We ran rVV10 on MoHf3Se5Te3 in P3m1 and found that its E_f is -0.84 eV per atom.
When Zn7P in Fm-3m is calculated with LDA (VWN), the density of states N(E) averaged over approximately EF ± 0.2 eV is 0.302 states/eV per atom.
We ran GGA-PBEsol on PdCsO6Br in P312 and found that its V/N is 16.3 Å^3/atom.
We ran r²SCAN on In4NPAs2 in R3m (+2% uniaxial strain along [1-100], other dimensions held) and found that its density of states N(E) averaged over approximately EF ± 0.2 eV is 0.077 states/eV per atom, its elastic strain energy is 3.029 meV/atom and its longitudinal stress in uniaxial tension (+) or compression (−) is 1.944 GPa.
We ran GGA-PBEsol on ZnCa2Te2S in Immm and found that its V/N is 26.2 Å^3/atom.
When cadmium titanium oxide (CdTiO3) in Cmc21 is calculated with WC (remark: doubtful: it includes the strain energy of another functional's geometry), the E_f is -2.21 eV per atom. Experimentally, CdTiO3 (α) has a formation enthalpy of -294.42 kcal/mol, or -2.5535 eV/atom (298 K).
When B2Al2NAs3 in C2 is calculated with GGA-PBEsol, the V/N is 14.6 Å^3/atom.
We ran HSE06+D3 on CO2 in P42/mnm (remark: without LO-TO splitting) and found that its highest Γ-point phonon frequency is 2431 1/cm. In experiments on CO2 (alpha-CO2 (cubic), Pa-3), the highest zone-centre phonon is 2344 cm⁻¹ (film, 65 K, infrared transmission spectroscopy).
When TlGeSbI6 in P312 is calculated with r²SCAN, the average electronic part of the relative permittivity is 6.084 and the isotropically averaged refractive index n(λ → ∞) is 2.466.
We ran WC on D022 TaPd3 in I4/mmm (+1.5% biaxial strain in the (001) plane) and found that its density of states N(E) averaged over approximately EF ± 0.2 eV is 0.377 states/eV per atom, its average Fermi velocity is 5.126 10⁵ m/s, its elastic strain energy is 6.808 meV/atom and its mean in-plane stress (negative in compression) is 4.631 GPa.
We ran r2SCAN+rVV10 on zirconium palladium aluminum antimonide (Zr2Pd2AlSb) in I-42d (remark: doubtful) and found that its electron band mass is 0.61 m₀.
When the Mo-Ru-Ni compound Mo2RuNi in Pmmm is calculated with GGA-PBEsol, the total energy with respect to the P4/mmm structure is 46.82 meV/atom, the polycrystalline Poisson's ratio ν (Hill average) is 0.325, the longitudinal wave velocity of the polycrystalline aggregate is 6.324 km s⁻¹, the polycrystalline shear wave velocity is 3.218 km s⁻¹ and the Debye temperature from elastic constants is 449.9 K.
When PtCs2F4Cl2 in I4/mmm is calculated with WC, the electron band mass is 0.71 m₀.
We ran r²SCAN on the Ca-Ni-Ag-Zn compound CaNi2AgZn2 in P-3m1 and found that its E_f is -0.10 eV per atom.
We ran HSE03 on Ge2SSe in I41/amd (at p = 2 GPa) and found that its calculated band gap is 0.00 eV. In the lab, Ge2SSe (alloy, Pnma) at ambient pressure shows a band gap of 1.28 eV (optical absorption).
When Na2BaSrAs2 in P-4m2 is calculated with GGA-PBEsol (remark: doubtful), the average electronic part of the relative permittivity is 6.810 and the isotropically averaged refractive index n(λ → ∞) is 2.610.
We ran r²SCAN on sodium iron oxide (NaFeO3) in R-3 and found that its E_f is -1.50 eV per atom.
When calcium nickel silicide (CaNi2Si) in R-3m is calculated with rSCAN, the V/N is 16.8 Å^3/atom. Experimentally, CaNi2Si (P63/mmc) has a volume of 17.16 Å³/atom (diffraction).
When corundum V2O3 in R-3c is calculated with GGA-PBEsol, the V/N is 9.4 Å^3/atom. In experiments on it, the volume is 9.88 Å³/atom (diffraction).
We ran EV93 on cadmium indium gallium oxide (Cd2In3GaO8) in R-3m and found that its electron band mass is 0.21 m₀.
When the Zr-Sc-Au compound Zr3ScAu4 in I4mm is calculated with rVV10, the density of states N(E) averaged over approximately EF ± 0.2 eV is 0.622 states/eV per atom.
We ran HSE on Ir6Ge2Si in P-6 and found that its calculated band gap is 0.00 eV.
When lanthanum yttrium sulfide (La3YS8) in P1 is calculated with GGA-PBEsol (remark: without LO-TO splitting), the highest Γ-point phonon frequency is 445 1/cm.
We ran PBEsol+DMFT on NbGeAs in P4/nmm and found that its largest persistent d-electron local moment in the paramagnet is 0.000 Bohr magnetons, its largest instantaneous d-shell magnetic moment is 1.709 Bohr magnetons and its mass enhancement factor is 1.063.
When cubic GaNiMn2 is calculated with HSE, the lowest ω_opt(Γ) (< 0 if imaginary) is 139.1 1/cm.
When the Ru-Pt compound RuPt7 in Fm-3m is calculated with PET-OMAD-S (machine-learned potential), the Hill shear modulus is 78.68 GPa, the Young's modulus (Voigt–Reuss–Hill average) is 215.8 GPa, the elastic stiffness constant C11 is 352.0 GPa, the elastic stiffness constant C12 is 243.5 GPa, the elastic stiffness constant C44 is 100.9 GPa and the polycrystalline Poisson's ratio ν (Hill average) is 0.371.
When hafnium tin oxide (Hf3SnO8) in P-43m is calculated with r2SCAN-L, the V/N is 11.0 Å^3/atom.
We ran r²SCAN on the Zr-Ag-Au compound ZrAgAu4 in F-43m and found that its lowest ω_opt(Γ) (< 0 if imaginary) is -43.32 1/cm.
We ran r2SCAN+rVV10 on Pb5S2Se2Te in R3m and found that its E_f is -0.65 eV per atom.
We ran PET-OMat-S (machine-learned potential) on cesium scandium chloride (Cs2ScCl5) in P4/mmm and found that its Hill shear modulus is 5.54 GPa, its Young's modulus (Voigt–Reuss–Hill average) is 14.04 GPa, its elastic stiffness constant C11 is 16.00 GPa, its elastic stiffness constant C12 is 1.74 GPa, its elastic stiffness constant C13 is 5.83 GPa and its elastic stiffness constant C33 is 43.88 GPa.
When Ni2Ge in P63/mmc (-1% biaxial strain in the (11-20) plane) is calculated with r2SCAN+rVV10, the density of states N(E) averaged over approximately EF ± 0.2 eV is 0.567 states/eV per atom, the elastic strain energy is 1.925 meV/atom and the mean in-plane stress (negative in compression) is -2.838 GPa.
When LaBr2I in Cmcm is calculated with r²SCAN, the V/N is 35.0 Å^3/atom.